With HSE06@PBE, we obtain for Pb₄Sn₃Te₇ (space group C2/m, #12) a calculated E_gap of 0.65 eV.
With PBE+D3(BJ), we obtain for ZrTiSe₄ (space group P2/m, #10) a lattice constant a of 5.928 angstrom, a unit-cell edge length b of 3.613 angstrom, a cell parameter along the c axis of 6.265 angstrom, a ρ of 5.630 g/cm³, a mean NN distance of 2.586 angstrom and a ∠(a, c) of the conventional cell of 90.07 °.
Calculations on PtCo2NiSi8 (space group R3m) with DFT-PBE yield a cell volume per atom of 13.8 A^3/atom.
With HSEsol, we obtain for a free-standing 2D crystal of WMoO₆ (remark: doubtful) an E_vac − E_VBM of 9.90 eV.
Calculations on spinel tin(IV) nitride (under 6 GPa pressure) with DFT-PBE (remark: doubtful) yield a mh* (harmonic average over directions) of 0.825 m_e.
Calculations on SnGeSe2 (space group Pmn21) with r2SCAN+rVV10 yield a calculated smallest valence-to-conduction band gap at the same k-point of 0.955 eV.
Calculations on Sn3HfO8 (space group Cmmm) with DFT-r2SCAN (remark: without LO-TO splitting) yield a highest Γ-point phonon frequency of 778 cm-1.
Calculations on alpha-cesium lead tribromide (-2.4% [110] uniaxial strain) with DFT-PBEsol yield a mh* (harmonic average over directions) of 0.132 m_e, an energy difference ΔE with respect to the unstrained lattice of 1.085 meV per atom and a tension-positive uniaxial stress of -0.344 GPa. When unstrained CsPbBr3 (Pnma) is measured, the hole mass is 0.26 m_e (angle-resolved photoelectron spectroscopy).
Calculations on CaIrO3 (space group Cmcm) (at 12 GPa) with optB88-vdW (remark: doubtful) yield a cell volume per atom of 10.8 A^3/atom. Experiment gives CaIrO3 (Cmcm) at ambient pressure a volume of 11.31 Å³/atom (293 K, diffraction).
Calculations on Al₂PAs (space group R3m, #160) with DFT-PBEsol yield a B0 of 76 GPa.
With LDA+SOC, we obtain for rhombohedral elemental antimony (space group R3̄m, #166) (remark: doubtful) a density of states within about 0.2 eV of the Fermi energy of 0.068 states/eV per atom.
Calculations on CsRb₃Se₆ (space group Cm, #8) ((001) in-plane biaxial strain of -4.5%) with DFT (LDA) yield a mh* (harmonic average over directions) of 1.209 m_e.
With DFT-PBE, we obtain for cubic K2SiF6 (space group Fm-3m) (+0.8% uniaxial strain along [001]) a cell volume per atom of 15.7 A^3/atom. Experiment gives unstrained K2SiF6 (Fm-3m) a volume of 14.99 Å³/atom (diffraction).
With DFT-PBE, we obtain for CdSnO3 (space group R32) (remark: doubtful) a mh* (harmonic average over directions) of 1.784 m_e.
Calculations on CuSbI₄ (space group P2/m, #10) with MACE-MPA-0+D3(BJ) (machine-learned potential) yield a lowest zone-center optical phonon frequency (negative if imaginary) of -63.79 cm-1.
With DFT-PBEsol, we obtain for ScPb₂NbO₆ (space group Pmm2, #25) (+0.8% [010] uniaxial strain) (remark: doubtful) a mh* (harmonic average over directions) of 0.524 m_e.
With optB88-vdW, we obtain for kesterite MgCu₂SnS₄ (+1.5% [001] uniaxial strain) a mh* (harmonic average over directions) of 0.286 m_e.
Calculations on AlB2-type VB2 (space group P6/mmm) (-1% biaxial strain in the (0001) plane) with DFT-PBEsol yield a cell volume per atom of 7.6 A^3/atom. In experiments on unstrained VB2 (P6/mmm), the volume is 7.93 Å³/atom (295 K, diffraction).
Calculations on α-caesium antimony chloride (space group P321, #150) with HSE06@PBE yield a calculated smallest valence-to-conduction band gap at the same k-point of 2.973 eV. In experiments on Cs3Sb2Cl9 (orthorhombic beta phase, Pnma), the optical gap is 2.86 eV (UV-vis absorption).
With HSE06@PBE, we obtain for Mg₂GeO₄ (magnesium orthogermanate) (space group P3̄m1, #164) a calculated E_gap of 5.12 eV. In the lab, Mg2GeO4 (spinel, Fd-3m) shows an optical gap of 5.1 eV (film, spectroscopic ellipsometry).
With DFT-r2SCAN, we obtain for TiSn₃S₈ (space group R3̄m, #166) (-1% [11̄00] uniaxial strain) a mean strain normal to the load axis of 0.244 %.
Calculations on BeBr2 (space group Ibam) (-1.2% uniaxial strain along [001]) with DFT (LDA) yield a cell volume per atom of 24.0 A^3/atom. As measured, unstrained BeBr2 (Ibam) has a volume of 26.77 Å³/atom (diffraction).
Calculations on CdZnS₂ (space group P4̄m2, #115) (uniaxial ε_[100] = -4.5%, ε⊥ = 0) with GW (G₀W₀@PBE) yield a calculated E_gap of 2.20 eV.
With revTPSS, we obtain for CrSb₂ (chromium diantimonide) (space group Pnn2, #34) (-3.6% [010] uniaxial strain) a calculated E_gap of 0.00 eV. In experiments on unstrained CrSb2 (marcasite/loellingite type, Pnnm), the band gap is 0.16 eV (300 to 550 K, thermal gap, from slope Eg/2kT, resistivity vs temperature).